* tetragonal NbCo<sub>2</sub>Al (space group #123): PBEsol (remark: doubtful) phonon-limited basal-plane resistivity at 300 K 20.24 uOhm cm, c-axis resistivity due to electron-phonon scattering at 300 K 14.60 uOhm cm, λ 0.642, electronic mean free path at T = 300 K 7.043 nm
* cubic Nb<sub>3</sub>Sb (space group #223), under uniaxial strain of -3.6% in the [001] direction, other dimensions fixed: PBEsol phonon-limited basal-plane resistivity at 300 K 54.87 uOhm cm, c-axis resistivity due to electron-phonon scattering at 300 K 48.08 uOhm cm, λ 0.323, electronic mean free path at T = 300 K 6.784 nm [experimental value: unstrained Nb3Sb (A-15, Pm-3n): electron–phonon coupling constant = 0.3 (average over Fermi surface, heat capacity); unstrained Nb3Sb (Pm-3n): resistivity = 70 μΩ cm (single crystal, 295 K, spot-welded leads), resistivity = 72 μΩ cm (single crystal, 300 K, four-probe ac)]